DFT results

We ran DD-r²SCANH with spin-orbit coupling on Ca3AlAs3 [Pnma] and found that its calculated bandgap energy is 1.53 eV.

We ran DFT-r2SCAN on TaMnSi2 [P21/m] (no spin) and found that its calculated bandgap energy is 0.00 eV.

When Al2SeO6 [P42/mnm] is calculated with DFT-HSE06, the calculated bandgap energy is 3.77 eV.

We ran DD-r²SCANH with spin-orbit coupling on Cd1 F4 Na4 O1 [I4/mmm] and found that its calculated bandgap energy is 4.46 eV.

We ran DFT-HSE06 on Cu2 Mn1 Te5 W1 [P-42<sub>1</sub>m] and found that its calculated bandgap energy is 1.24 eV.

When ScTi2Se6 [P-31m] is calculated with r²SCAN+rVV10, the calculated bandgap energy is 0.00 eV.

We ran DFT-HSE06 on BeGaAsTe [R3m] (no spin) and found that its calculated bandgap energy is 1.08 eV.

We ran r²SCAN+rVV10 on Se2 Si1 Te2 [P3<sub>1</sub>] and found that its calculated bandgap energy is 0.94 eV.

We ran r²SCAN+rVV10 on Se2 Ti1 [R3m] and found that its calculated bandgap energy is 0.00 eV. In experiments on Se2 Ti1 (1T, normal state (1x1x1), P-3m1), the band gap is 0.08 eV (300 K, ARPES).

We ran DFT-HSE06 on 2H delafossite YCuO<sub>2</sub> and found that its calculated bandgap energy is 3.95 eV. In experiments on YCuO2 (phase not stated), the optical gap is 3.5 eV.

We ran DFT-r2SCAN on rock-salt CrN [Fm-3m] and found that its calculated bandgap energy is 0.29 eV.

We ran r²SCAN+rVV10 on Ge1 Mo1 [P4/mmm] (spin-paired calculation) and found that its calculated bandgap energy is 0.00 eV.

When GaTi4SbO12 [Immm] is calculated with r²SCANh, the calculated bandgap energy is 3.07 eV.

When NbSbO4 [Pna21] is calculated with an optimally tuned hybrid with spin-orbit coupling, the calculated bandgap energy is 4.01 eV. Experimentally, it has a band gap of 3.1 eV (powder).

When O'3-NaNiO<sub>2</sub> is calculated with DFT-r2SCAN, the calculated bandgap energy is 0.21 eV.

We ran r²SCAN+rVV10 on C1 O2 Si2 [P3] and found that its calculated bandgap energy is 1.57 eV.

When Bi2 Co1 O4 [Fddd] is calculated with DFT-r2SCAN, the calculated bandgap energy is 0.62 eV.

We ran DFT-HSE06 on Cd1 Hg1 P4 Si2 [I-4] and found that its calculated bandgap energy is 1.99 eV.

We ran DFT-r2SCAN on Ba3 Ga1 N4 Ti1 [C2/c] and found that its calculated bandgap energy is 1.62 eV.

We ran DFT-HSE06 on Ca1 Cu2 La1 O4 [Pmma] and found that its calculated bandgap energy is 2.70 eV.

We ran DFT-HSE06 on O3 Sb2 [P2<sub>1</sub>2<sub>1</sub>2<sub>1</sub>] and found that its calculated bandgap energy is 3.55 eV. Experiment gives O3 Sb2 (Fd-3m) an optical gap of 4.0 eV (roughly, for indirect transitions, at an unstated temperature, by optical measurements).

When CoSnF7 [P21/c] is calculated with HSE06+D3, the calculated bandgap energy is 4.38 eV.

We ran r²SCAN+rVV10 on Ag3 K1 Te2 [C2/m] and found that its calculated bandgap energy is 0.52 eV.

When K1 La1 Na13 O20 Si4 Tc1 [P1] is calculated with DFT-HSE06, the calculated bandgap energy is 1.81 eV.